First-principles data

Crystal & Symmetry & Case & Functional & Remark & Result & lab value \\
\hline
LaYAl$_{2}$O$_{6}$ & Imm2, no. 44 & (001)-plane biaxial strain: +1.5%, cell clamped out of plane & DFT (PBE) & - & mean distance to the nearest neighbour 2.016 Å; shortest distance from O to its first shell of neighbours 1.929 Å; longest distance from O to its first shell of neighbours 1.981 Å & - \\
titania-II & - & - & SCAN & - & hole mass (harmonic mean over directions) 1.535 m_e & TiO2 (anatase, I41/amd): hole mass = 0.8 m_e (298 K) \\
WP (tungsten monophosphide) & P$\bar{6}$m2, no. 187 & uniaxial strain ε = +1% along [11$\bar{2}$0] & rVV10 & - & volume 15 Å³ per atom & unstrained WP (Pnma): volume = 14.39 Å³/atom (diffraction) \\
ordered In$_{0.8}$Ga$_{0.2}$Sb & Imm2, no. 44 & uniaxial strain ε = +1.2% along [001] & DFT (PBE) & - & energy relative to the unstrained cell 0.601 meV/atom; uniaxial stress, positive in tension 0.471 GPa & - \\
β-trisilicon tetranitride & P6$_{3}$/m, no. 176 & (0001)-plane biaxial strain: +1.6%, cell clamped out of plane & HSE06 hybrid DFT & - & calculated band gap 5.8 eV & unstrained Si3N4 (amorphous): band gap = 5.0 eV (stoichiometric) \\
cubic zirconium oxide & Fm$\bar{3}$m, no. 225 & - & SCAN & doubtful; without LO-TO splitting & top optical phonon 560 cm⁻¹ & ZrO2 (monoclinic, P21/c): highest zone-centre phonon = 753 cm⁻¹ (powder, Raman spectroscopy) \\
ordered GeS$_{0.25}$Se$_{0.5}$Te$_{0.25}$ & Pm, no. 6 & uniaxial strain ε = -2.25% along [010] & rev-vdW-DF2 & - & longest distance from S to its first shell of neighbours 2.501 Å; mean transverse strain 1.025 % & - \\
Au$_{2}$GeO$_{2}$ & C2/c, no. 15 & - & MACE-MPA-0 (machine-learned potential) & without LO-TO splitting & top optical phonon 407 cm⁻¹ & - \\